First-principles data

DD-r²SCANH gives strontium metaniobate (P-31m, No. 162) (-2.4% (0001) biaxial strain) a theoretical energy band gap of 6.36 eV. Experiment gives unstrained SrNb2O6 (P21/c) a band gap of 4.18 eV (powder, UV-vis diffuse reflectance absorption edge).
PET-OMAD-S (machine-learned potential) gives LaLuAl2O6 (P4/mmm) a V/N of 10.4 Å^3/atom.
PBEsol predicts that Ag6 Ga1 Zn1 (P4/mmm, No. 123) has a ΔE_f of -0.03 eV atom⁻¹.
HSE06 predicts that Al5P2As3 (I-4m2) (at 2 GPa) has a length of lattice vector a of 3.925 angstrom, a lattice parameter c of 27.73 angstrom, a theoretical density of 3.277 g/cm³, a mean nearest-neighbor separation of 2.398 angstrom, a shortest Al nearest-neighbour distance of 2.369 angstrom and a maximum first-shell Al–neighbour separation r_max of 2.426 angstrom.